Simulation summary

r2SCAN+D3(BJ) predicts that Ga4TeSeS2 (P3m1) has a formation energy of -0.64 eV/atom.
rev-vdW-DF2 predicts that Na3HF2 (C2/m) (-1.6% uniaxial strain along [100]) has a calculated minimum direct energy gap of 4.261 eV.
GW (G0W0@PBE) gives aluminum trihydride (AlH3) (R-3c) (-1.6% equibiaxial strain in (0001)) a calculated minimum direct energy gap of 4.438 eV. Experimentally, unstrained AlH3 (R-3c) has an optical gap of 3.72 eV (powder, UV-vis diffuse reflectance absorption edge).
LDA gives In2PAs (P-4m2) (-1% biaxial strain in the (001) plane) an a-axis length of 4.149 Å, a length of lattice vector c of 11.95 Å, a D_calc of 5.418 g/cm^3, a mean nearest-neighbour distance of 2.549 Å, a shortest As–X distance (X in the first shell) of 2.586 Å and a d_max from As to its first coordination shell of 2.586 Å.